ZnInAsTe (R3m) by PET-OMAD-S (machine-learned potential) => formation energy from the elements -0.29 eV/atom
Sb3GaN2As2 (Amm2), on the lattice of In3GaN2As2 by vdW-DF-cx => electronic density of states near the Fermi level (within about 0.2 eV) 0.434 states/eV per atom
Al5C3N (P63mc) by evGW0@r2SCAN => calculated smallest valence-to-conduction band gap at the same k-point 2.562 eV
HfTaC2 (Pmmn, #59) by HSE => calculated energy gap 0.00 eV
ZrAuAl (F-43m, #216), +1% biaxial strain parallel to (001) by mTASK => calculated energy gap 0.98 eV
Nb2GaAl3 (R-3m), on the lattice of Hf2GaAl3 by r²SCAN => average nearest-neighbor distance 2.755 Å, average of the 16 shortest interatomic distances from the Nb site 3.102 Å
La2PtAuZn4 (Amm2) by HSE12 => electronic density of states near the Fermi level (within about 0.2 eV) 0.371 states/eV per atom
SrNiRuSiGe (C2221, #20) by GGA-PBEsol => bulk modulus B0 92 GPa
Li2CaSi (F-43m, #216) by GGA-PBEsol => bulk modulus B0 37 GPa
Au3Zn (P63/mmc, #194) by r²SCAN => volume per atom 16.6 Å3/atom; vs experimental value: Au3Zn (Cmce): volume = 16.26 Å³/atom (diffraction)
V3Al (Pm-3n), -0.75% uniaxial strain along [110] by GGA-PBEsol (remark: doubtful: the cells may differ in a second way, such as a distortion that only some of them made, so their differences needn't come from the stated change; without LO-TO splitting) => highest-frequency Γ mode without LO–TO splitting 370 cm⁻¹
Hg2Zn5S4Se3 (R3m, #160) by B3LYP => calculated smallest valence-to-conduction band gap at the same k-point 1.020 eV
AuInSe2 (C2) by GGA-PBEsol (remark: doubtful) => mean electronic dielectric constant ε∞ 12.05, direction-averaged n(0) 3.472
BaAu2SnS2Se2 (C2, #5) by GGA-PBEsol => formation energy from the elements -0.72 eV/atom
NaTlS (P3m1, #156) by GGA-PBEsol => calculated energy gap 1.47 eV
ScTi5 (P-62m) by PET-MAD-S 1.6 (machine-learned potential) (remark: without LO-TO splitting) => highest-frequency Γ mode without LO–TO splitting 250 cm⁻¹
TiV6Ga (Amm2, #38), in the TiNb6Ga lattice by HSE03+SOC => calculated energy gap 0.00 eV
ordered Hf0.5Ti0.5SeTe (P2/m, #10) by rVV10 => lowest optical phonon frequency at Γ (imaginary shown as negative) -91.57 cm⁻¹
BeTe (P42/mnm) by GGA-PBEsol => bulk modulus B0 55 GPa; vs experimental value: BeTe (zinc blende (B3), F-43m): bulk modulus = 66.8 GPa (powder, 300 K)
Ag2ZrCl6 (R-3, #148) by DSH => calculated smallest valence-to-conduction band gap at the same k-point 5.574 eV
chalcopyrite AgGaSe2 (I-42d, #122) by r²SCAN => volume per atom 24.9 Å3/atom; vs experimental value: volume = 24.42 Å³/atom (diffraction)
Sc2InAl3N6 (P-3m1), +0.8% biaxial strain in the (0001) plane by PET-OMAD-S (machine-learned potential) => isotropic average of the lattice thermal conductivity tensor at 300 K 10.29 W/m·K, κL (⊥ c, 300 K) 10.87 W/m·K, phonon thermal conductivity along the c-axis at 300 K 9.126 W/m·K, direction-averaged lattice contribution to the thermal conductivity at 300 K with every element isotopically pure 10.30 W/m·K
LiNbRhTl (F-43m, #216) by GGA-PBEsol (remark: without LO-TO splitting) => highest-frequency Γ mode without LO–TO splitting 396 cm⁻¹
CsPbSb (P63mc, #186) by LAK => mh* (harmonic average over directions) 0.359 m0